When Sr2Pt6Sn [No. 225] is calculated with DFT (PBEsol), the E_form is -0.46 eV per atom.
When Cu3Ta4O12 [R3c] is calculated with DFT (r2SCAN), the E_form is -2.37 eV per atom.
When Y3Sc7O14 [No. 8] is calculated with DFT (PBEsol), the E_form is -3.54 eV per atom.
We ran r²SCAN+rVV10 on Ag2ZnSiO4 [Pc] and found that its E_form is -1.63 eV per atom.
We ran DFT (r2SCAN) on Ba3HfO5 [No. 130] and found that its E_form is -3.15 eV per atom.
When Na2NiGa6Al20O41 [No. 12] is calculated with DFT (r2SCAN), the E_form is -2.91 eV per atom.
We ran DFT (r2SCAN) on CsRh4Al2Si2 [No. 123] and found that its E_form is -0.72 eV per atom.
We ran r²SCAN+U on CrUO4 [No. 60] and found that its E_form is -3.05 eV per atom.
We ran HSE06+D3 on KMo2O4F5 [No. 31] and found that its E_form is -2.37 eV per atom.
When Rh2Sn2I [No. 139] is calculated with DFT (r2SCAN), the E_form is 0.01 eV per atom.
We ran r²SCAN+rVV10 on La6PtBr10 [No. 2] and found that its E_form is -1.99 eV per atom.
When ZrSn2Se4 [No. 62] is calculated with rev-vdW-DF2, the E_form is -0.82 eV per atom.
We ran DFT (r2SCAN) on CaIn [No. 139] and found that its E_form is -0.59 eV per atom.
We ran DFT (r2SCAN) on Mg3Ga12As14 [No. 156] and found that its E_form is -0.47 eV per atom.
We ran DFT (r2SCAN) on sulvanite-type Cu3TaSe4 and found that its E_form is -0.60 eV per atom.
When CePmN2 [No. 227] is calculated with DFT (r2SCAN), the E_form is -1.70 eV per atom.
When ThMo4Ge2 [No. 58] is calculated with DFT (r2SCAN), the E_form is -0.25 eV per atom.
We ran DFT (r2SCAN) on Ba4NiFeMo2O12 [No. 123] and found that its E_form is -2.54 eV per atom.
When Na2SrO2 [No. 164] is calculated with DFT (r2SCAN), the E_form is -2.01 eV per atom.
We ran DFT (r2SCAN) on Ba3Sc2O5I2 [I4/mmm] and found that its E_form is -3.12 eV per atom.
We ran DFT (r2SCAN) on Chevrel-phase Mo3S4 and found that its E_form is -0.79 eV per atom.
When HfRh [No. 221] is calculated with DFT (r2SCAN), the E_form is -0.88 eV per atom. Experimentally, HfRh (Pm-3m) has a formation enthalpy of -191.6 kJ/mol (experimental value quoted from Topor and Kleppa).
When WFe3B4 [No. 6] is calculated with DFT (r2SCAN), the E_form is -0.27 eV per atom.
When ScNbSi [No. 129] is calculated with DFT (r2SCAN), the E_form is -0.69 eV per atom.
When IrNb3Mo2Te8 [P1] is calculated with r²SCAN+rVV10, the E_form is -0.41 eV per atom.
When MgBe2F6 [P43212] is calculated with hybrid DFT (HSE06), the E_form is -3.46 eV per atom.
We ran r²SCAN+U on MnMoO4 [No. 63] and found that its E_form is -2.05 eV per atom. As measured, MnMoO4 (C2/m) has a formation enthalpy of -284.8 kcal/mol (298 K, solution calorimetry).
When HfNF [No. 11] is calculated with r²SCAN+rVV10, the E_form is -2.91 eV per atom.
When Hf2Ni3 [Cmcm] is calculated with DFT (r2SCAN), the E_form is -0.44 eV per atom.
We ran r²SCAN+U+rVV10 on Cu5O5N [No. 2] and found that its E_form is -0.69 eV per atom.
We ran DFT (r2SCAN) on Ba4Ag3Si20 [No. 161] and found that its E_form is -0.19 eV per atom.
When TaN [No. 187] is calculated with DFT (r2SCAN), the E_form is -1.27 eV per atom. When TaN (hexagonal) is measured, the formation enthalpy is -251 kJ/mol (298 K).